First-principles data

NaGeSb in P63mc | PET-OMAD-S (machine-learned potential) | volume: 27.3 Å³/atom
tetragonal In2Ca3O6 in I4/mmm, under an applied pressure of 3 GPa | PBEsol | volume: 14.1 Å³/atom
Ag3GeS4 in Pmn21, -2% uniaxial strain along [001] | PET-MAD-S 1.6 (machine-learned potential) | volume: 22.1 Å³/atom
orthorhombic Al2Cu2IrRu in Fmm2 | r2SCAN | volume: 13.5 Å³/atom
wurtzite manganese(II) telluride | SevenNet-0 (machine-learned potential) (remark: not the ground state) | volume: 32.4 Å³/atom [experimental value: MnTe (P63/mmc): volume 26.62 Å³/atom (diffraction)]
hexagonal CuSrAs in P6_3/mmc | PET-OMAD-S (machine-learned potential) | volume: 21.7 Å³/atom
tetragonal GaMg2CuTe4 in I-42m | PBEsol | volume: 30.0 Å³/atom
C26H10N4 in P-1 | r2SCAN+D3(BJ) (remark: doubtful: two programs disagree under rVV10) | volume: 10.8 Å³/atom [experimental value: volume 12.45 Å³/atom (100 K, diffraction)]
tetragonal Au7Co in I4/mmm | SevenNet-0 (machine-learned potential) (remark: doubtful) | volume: 17.4 Å³/atom
orthorhombic Ag3PdLa4 in Pmm2 | SevenNet-l3i5 (machine-learned potential) | volume: 28.2 Å³/atom
tetragonal IrSc2Mg in P4/mmm, +0.5% equibiaxial strain in (110) | OFR2 | volume: 20.1 Å³/atom
TaAuCu in P4/nmm | PBEsol | volume: 15.6 Å³/atom
trigonal InGeP in P3m1, -1.5% equibiaxial strain in (0001) | PBEsol | volume: 24.0 Å³/atom
W4Nb5 in P-3m1 | r2SCAN+SOC | volume: 16.9 Å³/atom
tetragonal MgBr2 (magnesium dibromide) in I-42d | r2SCAN | volume: 33.5 Å³/atom
orthorhombic TaSn2CrO8 in Immm | HSE06 | volume: 11.4 Å³/atom
anti-CdI2-type CTa2 | PBEsol | volume: 13.6 Å³/atom [experimental value: volume 13.77 Å³/atom (293 K, diffraction)]
trigonal Ni2PdCo7 in P3m1 | SevenNet-l3i5 (machine-learned potential) | volume: 11.5 Å³/atom
cubic Al6Mn2LuLa in Fm-3m | MACE-MPA-0 (machine-learned potential) | volume: 19.1 Å³/atom
ZnY2Cu2 in P4/mbm | r2SCAN+D3(BJ) | volume: 19.5 Å³/atom
C5FeO5 in C2/c, at 0.5 GPa | r2SCAN+D3(BJ) | volume: 14.4 Å³/atom [experimental value: C5FeO5 (C2/c) at ambient pressure: volume 16.01 Å³/atom (diffraction)]
hexagonal Nb2SiC in P6_3/mmc | PET-OMAD-S (machine-learned potential) | volume: 13.7 Å³/atom
orthorhombic Al4CoPt2Cu in Cmmm | r2SCAN | volume: 13.3 Å³/atom
trigonal IrGe4 in P3_121 | r2SCAN | volume: 17.5 Å³/atom